DFT results

PBEsol+D3 run on rhombohedral ZnBi2Se4 [No. 166] finished: volume = 24.8 Å3/atom
PET-OMat-S+D3(BJ) (machine-learned potential) run on InSc2GaAl2N6 [Cm] finished: volume = 12.6 Å3/atom
GFN1-xTB (tight binding) run on Sn3SiGe4 [P-43m] finished: volume = 26.7 Å3/atom
r2SCAN meta-GGA run on monoclinic ScIn5Y2N8 [No. 6] finished: volume = 13.0 Å3/atom
GGA-PBEsol run on tetragonal CsO2 [I4/mmm] finished: volume = 22.3 Å3/atom; vs lab value: volume = 24.55 Å³/atom (diffraction)
PET-OMat-S (machine-learned potential) run on orthorhombic Sn4SSe2Te [No. 47] finished: volume = 28.3 Å3/atom
DFT-LDA run on monoclinic Pt3SSe5 [No. 8] finished: volume = 19.3 Å3/atom
r2SCAN meta-GGA run on orthorhombic ordered In0.6Ga0.4As [No. 44] finished: volume = 26.1 Å3/atom
PET-OMAD-S (machine-learned potential) run on tetragonal KInTe2 [No. 140] finished: volume = 33.3 Å3/atom; vs lab value: volume = 33.53 Å³/atom (diffraction)
PET-OMat-S+D3(BJ) (machine-learned potential) run on Zr3Si3N8 [C2] finished: volume = 11.8 Å3/atom
GGA-PBE run on Ta3Zr3Sn2 [Pmm2] finished: volume = 20.7 Å3/atom
GGA-PBE run on rhombohedral AgBiAsI [No. 160] finished: volume = 29.3 Å3/atom
MACE-MPA-0+D3(BJ) (machine-learned potential) run on tetragonal LiBeAs [No. 129] finished: volume = 13.7 Å3/atom; vs lab value: volume = 14.57 Å³/atom (diffraction)
GGA-PBEsol run on HfMoN2 [P-6m2] finished: volume = 10.6 Å3/atom
rigid-ion Morse (force field) run on Si2GeO6 [C2] finished: volume = 13.7 Å3/atom
r2SCAN meta-GGA run on NbV2As [Ama2] finished: volume = 14.4 Å3/atom
r2SCAN+D3(BJ) run on tetragonal CsPbBr2Cl [No. 123] finished: volume = 39.5 Å3/atom
GGA-PBEsol run on monoclinic Ga4Al2PN5 [No. 5] finished: volume = 12.4 Å3/atom
GGA-PBE run on orthorhombic Pb4SnSeTe3S [No. 44] finished: volume = 32.2 Å3/atom
MACE-MPA-0 (machine-learned potential) run on tetragonal ThAgPO [No. 129] finished: volume = 17.3 Å3/atom
GGA-PBE run on pyrite-type SnO2 [Pa-3] finished: volume = 11.5 Å3/atom; vs lab value: SnO2 (P42/mnm): volume = 11.92 Å³/atom (diffraction)
GGA-PBE run on rhombohedral PbSnSSe [No. 160] finished: volume = 27.6 Å3/atom
GGA-PBE run on In5GaAsSb5 [Cm] finished: volume = 34.2 Å3/atom
PET-OMAD-S (machine-learned potential) run on monoclinic Sn5PbC2Ge4 [No. 5] finished: volume = 24.3 Å3/atom